Computed values

Formula & Space group & Case & Theory & Remark & Result & experiment \\
\hline
Ga2WNb2Ta & P4mm & 2/2 superlattice & r2SCAN & - & volume per atom 16.7 A^3/atom & - \\
YSF & C2/m & - & HSE06+BSE & - & exciton binding energy (lowest direct state) 0.537 eV; n_BSE(589 nm) 2.224 & - \\
ordered Mg0.5Cd0.5Te & P-3m1 & 1/1 superlattice & MS2 & - & volume per atom 26.7 A^3/atom & - \\
Ga2NiCo & P4/mmm & 1/1 superlattice & r2SCAN & - & near-Fermi-level density of states (DOS, window half-width ≈ 0.4 eV) 0.460 states/eV per atom & - \\
Ru2Al2Cu & P4/m & 1/1 superlattice & PET-OMAD-S (machine-learned potential) & - & bulk modulus B 184 GPa & - \\
manganosite (MnO) & - & - & r2SCAN & not the ground state & volume per atom 11.0 A^3/atom & volume = 10.99 Å³/atom (diffraction) \\
ordered Mg0.5Zn0.5S & P3m1 & 1/1 superlattice & HSE06 & - & volume per atom 21.3 A^3/atom & - \\
Zn2Cd2SeTe3 & R3m & 2 + 2 superlattice & HSE06 & - & computed band gap Eg 1.52 eV & - \\
ZnRu2Y3 & P4/mmm & - & PBEsol+DMFT & - & computed band gap Eg 0.00 eV & - \\
InSc3Se3S3 & R3 & 1/1 superlattice & PET-OMat-S (machine-learned potential) & - & Hill shear modulus 26.91 GPa; E_VRH 71.44 GPa; C11 102.8 GPa; C12 53.95 GPa; C13 50.35 GPa; C33 105.3 GPa & - \\
TaRuGe & Pnma & - & r2SCAN+SOC & doubtful: it includes the strain energy of another functional's geometry & formation energy from the elements -0.40 eV atom⁻¹ & - \\
PtIrSi2 & Pmc21 & 3/3 superlattice & MACE-MPA-0 (machine-learned potential) & - & formation energy from the elements -0.71 eV atom⁻¹ & - \\